beta-GaAlO3, +3% [010] uniaxial strain by MACE-MPA-0+D3(BJ) (machine-learned potential) → volume 10.3 Å^3/atom
PbSnSSe (P4/mmm) by MACE-MPA-0 (machine-learned potential) → volume 27.7 Å^3/atom
Y4GaAlAs6 (P3m1) by DFT-r2SCAN → volume 29.9 Å^3/atom
Sc3AlN4 (I4/mmm), (001) in-plane biaxial strain of -0.5% by PET-MAD-S 1.6 (machine-learned potential) → volume 10.5 Å^3/atom
SrTiSi2 (Pmc21) by DFT-PBE → volume 22.6 Å^3/atom
Ti4CN3 (Cmmm), (001) in-plane biaxial strain of -2% by CHGNet 0.3.0 (machine-learned potential) → volume 9.5 Å^3/atom
HfTaGeO6 (Imm2) by SevenNet-0 (machine-learned potential) → volume 10.9 Å^3/atom
CaMgAsI (Pmm2) by SevenNet-0 (machine-learned potential) → volume 36.4 Å^3/atom
HfSeTe (P3m1) by rev-vdW-DF2 → volume 27.9 Å^3/atom
Pb4Sb2S5Te2 (R-3m), -0.8% [1-100] uniaxial strain by rev-vdW-DF2 → volume 27.7 Å^3/atom
NbSi5C6 (P3m1), (0001) in-plane biaxial strain of -0.8% by DFT-PBEsol → volume 10.8 Å^3/atom
Y2FeAlO6 (P4/mmm), at 12 GPa by CHGNet 0.3.0 (machine-learned potential) → volume 10.4 Å^3/atom
ScB5P6 (Amm2) by GFN1-xTB (tight binding) → volume 15.4 Å^3/atom
IrSe2 (iridium diselenide) (P-3m1), (0001) in-plane biaxial strain of +1.2% by PBE+D3(BJ) → volume 19.7 Å^3/atom; vs lab value: unstrained IrSe2 (Pnma): volume = 19.35 Å³/atom (diffraction)
Sn3GeS8 (P2/m) by rev-vdW-DF2 → volume 22.2 Å^3/atom
YLuTa2O8 (C2), +1% uniaxial strain along [010] by DFT-PBEsol → volume 12.0 Å^3/atom
BaCuInH6 (F-43m) by DFT-PBEsol → volume 12.5 Å^3/atom
15R-silicon carbide, +1% [0001] uniaxial strain by GFN1-xTB (tight binding) → volume 11.4 Å^3/atom; vs lab value: unstrained SiC (P3m1): volume = 10.35 Å³/atom (diffraction)
GeSi7 (R3m), (0001) in-plane biaxial strain of +1.6% by DFT-PBEsol → volume 20.8 Å^3/atom
Laves phase KBi2 by SevenNet-l3i5 (machine-learned potential) → volume 36.9 Å^3/atom
InGa2Sb3 (P3m1) by PET-OMat-S+D3(BJ) (machine-learned potential) → volume 30.9 Å^3/atom
TiVO4 (I-4m2), -0.75% biaxial strain in the (001) plane by MACE-MPA-0 (machine-learned potential) → volume 11.6 Å^3/atom
cubic strontium titanate, (111) in-plane biaxial strain of -1.5% by PET-MAD-S 1.6 (machine-learned potential) → volume 11.7 Å^3/atom; vs lab value: unstrained SrTiO3 (Pm-3m): volume = 11.85 Å³/atom (diffraction)
half-Heusler DyPtBi by DFT-PBE (remark: not the ground state) → volume 26.0 Å^3/atom
rhombohedral aluminum carbide, (0001) in-plane biaxial strain of -1.5% by DFT-PBEsol → volume 11.2 Å^3/atom; vs lab value: unstrained Al4C3 (R-3m): volume = 11.42 Å³/atom (diffraction)
Si3CSn2 (P3m1), at 8 GPa by DFT (LDA) → volume 16.5 Å^3/atom
RuIr (P-6m2), -1% biaxial strain in the (0001) plane by DFT-PBEsol → volume 13.5 Å^3/atom
CuSn4P3 (P-6m2), at 1 GPa by PET-OMat-S (machine-learned potential) → volume 21.7 Å^3/atom
Sn3TiS4Se4 (P3m1) by PET-MAD-S 1.6+D3(BJ) (machine-learned potential) → volume 23.5 Å^3/atom
Ga2AlAs2Bi (I-4m2) by PBEsol+D3(BJ) → volume 24.8 Å^3/atom
Ta2NbMoC2 (P3m1) by DFT-r2SCAN → volume 13.6 Å^3/atom
Li4AsH (I41/a), -1.5% uniaxial strain along [001] by AM05 → volume 14.9 Å^3/atom